Experimentally, unstrained PtHfSi (Pnma) has a volume of 15.91 Å³/atom (diffraction). Within DFT-PBEsol, PtHfSi in No. 62 (+1.5% biaxial strain in the (001) plane) is found to have an average volume per atom of 16 Å3/atom.
Within MS2, ordered SnZr0.5Ti0.5O3 in No. 107 is found to have a theoretical min. direct gap of 2.323 eV.
VReFeO6 in No. 102 was studied in DFT-r2SCAN, where its magnetic moment equals 0.0 μ_B/atom.
When MgH2 (P42/mnm) is measured, the volume is 10.27 Å³/atom (diffraction). alpha-MgH2 in P42/mnm was studied in PET-OMat-S (machine-learned potential), where its average volume per atom equals 10 Å3/atom.
Within DFT-PBE, ZrNbPb2O6 in No. 225 is found to have an average volume per atom of 14 Å3/atom.
Within DFT (LDA), zinc-blende BSb is found to have a theoretical bandgap energy of 0.7 eV.
As measured, unstrained AlLaO3 (R-3c) has a band gap of 5.6 eV (single crystal, optical measurement). Within DFT-PBE, cubic perovskite AlLaO3 (+1.6% uniaxial strain along [111]) is found to have a theoretical min. direct gap of 3.557 eV.
Al6P5As in No. 156 (-1% biaxial strain in the (0001) plane) was studied in DFT-PBEsol, where its ε_s equals 11.
Within CHGNet 0.3.0 (machine-learned potential), ScLaBiTiO6 in R3 (remark: without LO-TO splitting) is found to have a highest-frequency Γ mode without LO–TO splitting of 513 cm^-1.
As measured, BP (F-43m) has a volume of 11.68 Å³/atom (diffraction). rock-salt BP was studied in DFT-PBE, where its average volume per atom equals 10 Å3/atom.
In the lab, Ga0.5In0.5N (alloy, wurtzite, P63mc) shows a band gap of 1.75 eV (film, 295 K, optical absorption). ordered Ga0.5In0.5N in No. 129 was studied in DFT-HSE06, where its theoretical bandgap energy equals 1.5 eV.
ordered CuGa0.5Al0.5S2 in No. 82 was studied in DFT-PBE, where its average volume per atom equals 19 Å3/atom.
VNbTaN3 in No. 6 was studied in DFT-PBE, where its average DOS within approximately ±0.4 eV of the Fermi level equals 0.146 states/eV per atom.
Within PET-OMAD-S+D3(BJ) (machine-learned potential), InTe in No. 160 is found to have a minimum optical phonon frequency ω_min at the Γ point (imaginary modes negative) of 31.49 cm^-1.
Within PBE0, cubic perovskite AlYO3 in No. 221 is found to have a theoretical min. direct gap of 5.837 eV.
In experiments on Sn (white tin, I41/amd), the density is 7.3 g/cm³ (293 K). Within DFT-PBEsol, Sn in No. 225 is found to have a ρ of 7.459 g cm⁻³, a mean NN distance of 3.343 angstrom, a lattice parameter along the a axis of 4.728 angstrom and an average distance from the Sn site to its 12 nearest neighbors of 3.343 angstrom.
Ge5Si11 in Pm (-1% biaxial strain in the (010) plane) was studied in PET-OMAD-S (machine-learned potential), where its average volume per atom equals 20 Å3/atom.
BiK2SbF12 in No. 65 was studied in DFT-PBEsol, where its average volume per atom equals 18 Å3/atom.
Within PBE+U, RbKV2F8 in Pmmn is found to have a formation energy from the elements of -3.2 eV atom⁻¹.
In the lab, NiS (P63/mmc) shows a band gap of 0.15 eV (hexagonal NiAs-type, low-temperature phase, single crystal, optical reflectivity). alpha-NiS in No. 194 was studied in DFT-PBEsol, where its theoretical bandgap energy equals 0.0 eV.
Sn3GeO8 in Pmmm (-0.5% biaxial strain in the (001) plane) was studied in PET-OMat-S (machine-learned potential), where its average volume per atom equals 12 Å3/atom.
Within WC, hcp Cu in No. 194 is found to have an average DOS within approximately ±0.2 eV of the Fermi level of 0.324 states/eV per atom and an average v_F of 9.655 10⁵ m/s.
ordered Mg0.25Cd0.5Zn0.25O in No. 6 (-0.8% biaxial strain in the (100) plane) was studied in DFT-PBEsol, where its electron effective mass equals 0.13 m0.
PdBa4O6 in No. 167 (+1.6% biaxial strain in the (10-10) plane) was studied in DFT-r2SCAN (remark: doubtful), where its E_strained − E_unstrained equals 3.865 meV per atom.
SnMoSi in No. 153 (-3% biaxial strain in the (0001) plane) was studied in DFT-PBEsol, where its E_strained − E_unstrained equals 31.90 meV per atom and its half-trace of the in-plane stress tensor (compression negative) equals -11.29 GPa.
rhombohedral CsGeBr3 in No. 160 was studied in GW (G0W0@PBE), where its theoretical min. direct gap equals 1.219 eV.
Within DFT-PBEsol, ordered LiTa0.5Nb0.5O3 in No. 146 (at 6 GPa) is found to have an average volume per atom of 10 Å3/atom.
ordered Ge0.5Si0.5O2 in No. 82 was studied in DFT-r2SCAN (remark: doubtful), where its directionally averaged hole effective mass (harmonic mean) equals 5.644 m0.
ordered W0.75Mo0.25Se2 in No. 25 (+1% biaxial strain in the (010) plane) was studied in PBE+D3(BJ), where its lattice parameter along the a axis equals 3.310 angstrom, its b equals 12.71 angstrom, its cell length c equals 5.734 angstrom, its ρ equals 8.808 g cm⁻³, its mean NN distance equals 2.537 angstrom and its smallest first-neighbour distance of molybdenum equals 2.534 angstrom.
TlAg in No. 123 was studied in DFT-r2SCAN (remark: doubtful: it relaxed to a cell whose proportions differ from the given one's by over 8%), where its average volume per atom equals 23 Å3/atom.
AlRu2Mo in No. 225 (at 3 GPa) was studied in PET-OMat-S (machine-learned potential), where its minimum optical phonon frequency ω_min at the Γ point (imaginary modes negative) equals 179.8 cm^-1.
A sheet of MoS2 (-0.8% biaxial strain in its plane) was studied in HSE06@PBE, where its theoretical min. direct gap equals 2.449 eV.